Calculated properties

compound & symmetry & system & experiment & functional & remark & result \\
\hline
double perovskite Ca2AlNbO6 & - & - & static permittivity = 27 (ceramic, at 7.02 GHz) & PBE0 & - & low-frequency dielectric constant 24 \\
BaIn2O4 & P2_1/c & - & - & GGA-PBEsol & - & E_form -2.0 eV atom⁻¹ \\
Cs2ZnGe3Te8 & P2_12_12_1 & - & volume = 35.86 Å³/atom (293 K, diffraction) & r²SCAN+D4 & - & volume 38 Å3/atom \\
Tm2CdS4 & Fd-3m & - & band gap = 2.4 eV (spinel) & HSE06+D3 & 4f levels left out & theoretical energy gap 2.1 eV \\
CsCl-type HfCo & - & - & - & rev-vdW-DF2 & - & Hf spin magnetic moment m_s 0.00 μ_B; Co spin magnetic moment m_s 0.00 μ_B \\
B2 NiAl & Pm-3m & - & bulk modulus = 166 GPa & OFR2 & - & B_0 174 GPa \\
iridarsenite (IrAs2) & P21/c & - & - & AM05 & - & E_form -0.5 eV atom⁻¹ \\
rock-salt chromium mononitride & Fm-3m & at the r²SCAN equilibrium geometry & cohesive energy = 5.14 eV per atom (NaCl type) & RPA & - & cohesive energy (E_c) 4.83 eV atom⁻¹ \\
Cs2Hg3I8 & Cm & - & - & r²SCAN+rVV10, corrected for spin-orbit coupling & - & E_form -0.8 eV atom⁻¹ \\
X2-Y2SiO5 & C2/c & - & volume = 13.83 Å³/atom (diffraction) & r²SCAN0 & - & volume 13 Å3/atom \\
BaY2CuO5 & Pnma & - & - & r²SCAN+rVV10 & - & cohesive energy (E_c) 6.31 eV atom⁻¹ \\
orthorhombic calcium metagermanate perovskite & - & - & volume = 10.32 Å³/atom (diffraction) & SCAN & - & volume 10 Å3/atom \\
sulvanite Cu3VS4 & - & - & - & HSEsol & - & E_form -0.7 eV atom⁻¹ \\
iridium(IV) selenide (IrSe2) & Pnma & - & a = 20.94, b = 3.74, c = 5.93 Å (diffraction, on the paper's own axes) & PBE0 & - & lattice constant a 20.945 Å; lattice parameter b 3.754 Å; c lattice constant 5.949 Å \\
EuTiO3 & Pm-3m & - & - & r²SCAN0 & - & Eu spin magnetic moment m_s 6.85 μ_B \\
fluorite-type praseodymium dihydride & - & - & a = 5.51 Å (fluorite, 298 K) & r²SCAN & - & lattice constant a 5.557 Å \\
gamma-Ag2WO4 & Fd-3m & - & band gap = 3.21 eV (powder, diffuse reflectance) & revTPSS & - & theoretical minimum direct band gap 1.54 eV \\
CuAs2O4 & P42/mbc & - & - & r²SCAN+rVV10 & - & Cu spin magnetic moment m_s 0.70 μ_B \\
PdCrO2 delafossite & - & - & - & HSE06+D3 & - & E_form -1.6 eV atom⁻¹ \\
Heusler Mn2VAl & Fm-3m & - & a = 5.932 Å (L2_1) & r²SCAN & - & lattice constant a 6.055 Å \\
vysotskite (palladium(II) sulfide) & - & - & volume = 17.08 Å³/atom (diffraction) & optB88-vdW & - & volume 18 Å3/atom \\
gadolinium copper oxide (Gd2CuO4) & I4/mmm & - & optical gap = 1.36 eV & PBE0 & - & theoretical energy gap 3.2 eV \\
monoclinic lanthanum orthophosphate & - & - & bulk modulus = 117 GPa (polycrystal) & optB88-vdW & - & B_0 114 GPa \\
barium manganese tetrafluoride (BaMnF4) & Cmc2_1 & - & - & optB88-vdW, Reuss's bound, as under hydrostatic pressure & - & B_0 50 GPa \\